We ran DFT-PBEsol on Cd4HgSe5 in R3m (remark: doubtful: the gap is so narrow that the bands may be crossed or inverted) and found that its calculated smallest direct gap is 0.024 eV.
We ran DFT-PBEsol on GeSi9 in Imm2 (on the lattice of SnSi9) and found that its calculated band gap is 0.46 eV.
We ran evGW0@r²SCAN on thortveitite-type indium pyrosilicate (-2.4% strain along the [010] axis, no transverse cell relaxation) (remark: doubtful: the step to a band edge, which was taken from another method's bands, may not hold here) and found that its calculated band gap is 5.79 eV.
We ran DFT-r2SCAN on BaSrTe2 (barium strontium telluride) in #160 and found that its lowest optical phonon at the zone centre (negative if imaginary) is 73.04 cm⁻¹, its mean electronic relative permittivity is 5.319, its long-wavelength refractive index (mean over directions) is 2.306 and its birefringence (extraordinary less ordinary index) is 0.110.
When GaIn3P3Sb in #8 is calculated with DFT-r2SCAN, the lowest optical phonon at the zone centre (negative if imaginary) is 34.33 cm⁻¹.
We ran DFT-PBEsol on La2NiCuGe2 (lanthanum nickel copper germanide) in #187 (remark: without LO-TO splitting) and found that its highest zone-center phonon is 233 cm-1.
We ran optB88-vdW on La2Co2NiPtAs4 in #21 (remark: doubtful: it includes the strain energy of another functional's geometry) and found that its formation energy is -0.73 eV/atom.
When Pb2SnS2Te in P-3m1 (at 4 GPa) is calculated with DFT-r2SCAN, the calculated smallest direct gap is 0.173 eV.
We ran DD-RSH-CAM on AgCs2AlF6 in Fm-3m (on the lattice of AgTl2AlF6) and found that its calculated band gap is 9.09 eV.
We ran HSE12 on Ba3GeO5 in #215 and found that its bulk modulus is 78 GPa.
When NbPt2 intermetallic in #139 is calculated with DFT-r2SCAN, the bulk modulus is 256 GPa.
When AgBiF4 (silver bismuth fluoride) in #141 is calculated with PET-MAD-S 1.6 (machine-learned potential), the formation energy is -2.15 eV/atom.
When CaMgS2 in P4/mmm is calculated with HSE06+BSE, the refractive index at 589 nm with excitons is 2.491.
When IrPd3Al4 in P4/mmm is calculated with MACE-MPA-0 (machine-learned potential), the bulk modulus is 170 GPa.
We ran HISS on Ca2Sn3 in Immm and found that its calculated band gap is 0.00 eV.
When ScAl4N5 (scandium aluminum nitride) in #119 (-2.25% axial strain in the [100] direction) is calculated with PET-MAD-S 1.6+D3(BJ) (machine-learned potential), the mean lattice thermal conductivity at 300 K is 109.9 W/(m K), the lattice thermal conductivity across the c axis at 300 K is 141.6 W/(m K) and the mean lattice thermal conductivity at 300 K with a single isotope of each element is 110.0 W/(m K).
We ran optPBE-vdW on Sr2ScBiO6 (strontium scandium bismuth oxide) in #148 and found that its lowest optical phonon at the zone centre (negative if imaginary) is -32.80 cm⁻¹.
When KLiO (potassium lithium oxide) in #216 (at the lattice parameters of LiAgO) is calculated with DFT (LDA) (remark: without LO-TO splitting), the highest zone-center phonon is 469 cm-1.
We ran DFT-r2SCAN on Mg3Zn3Se4Te2 in P3m1 and found that its lowest optical phonon at the zone centre (negative if imaginary) is 24.72 cm⁻¹.
When ScBiSb2Se2Te4 in #6 is calculated with HSE06+D3(BJ), the volume is 28.6 Å³/atom.
When Ru5Cu intermetallic in #189 is calculated with DFT-HSE06 (remark: without LO-TO splitting), the highest zone-center phonon is 264 cm-1.
We ran WC on InAlTe2 (indium aluminum telluride) in #140 and found that its formation energy is -0.37 eV/atom.
We ran DFT-HSE06 on MgZn2O3 in I4/mmm (+0.75% biaxial strain in the (001) plane) and found that its calculated band gap is 3.34 eV. Measurements on MgZn2O3 (alloy, P63mc) find a band gap of 3.99 eV (film, optical transmission).
When Ca3Ag in P-6m2 is calculated with DFT-HSE06 (remark: doubtful), the mean Fermi velocity is 4.898 10⁵ m/s.
When Cu2InGaSe4 (copper indium gallium selenide) in #82 (+2% strain along the [110] axis, no transverse cell relaxation) is calculated with DFT-r2SCAN, the mean distance to the nearest neighbour is 2.455 Å, the shortest distance from Ga to its first shell of neighbours is 2.450 Å and the longest distance from Ga to its first shell of neighbours is 2.459 Å.
When Föppl-structure dilithium peroxide (-1.5% axial strain in the [11-20] direction) is calculated with DFT-PBEsol, the energy relative to the unstrained cell is 1.067 meV/atom and the uniaxial stress, positive in tension is -2.381 GPa.
When La2ZnGe (lanthanum zinc germanide) in #225 is calculated with DFT-r2SCAN, the formation energy is -0.59 eV/atom.
We ran DFT-PBEsol on Cd2Zn5S4Se3 in #160 and found that its elastic Debye temperature is 269.0 K.
We ran DFT-PBEsol on CaIrRhO6 (calcium iridium rhodium oxide) in #149 and found that its calculated band gap is 0.00 eV.
We ran SCAN on YB2C2 in #127 and found that its formation energy is -0.58 eV/atom.
When MgSn in P-6m2 is calculated with DFT-r2SCAN, the calculated band gap is 0.00 eV.
We ran DFT-PBEsol on BeCd4S5 (beryllium cadmium sulfide) in #82 and found that its electron effective mass is 0.16 m_e.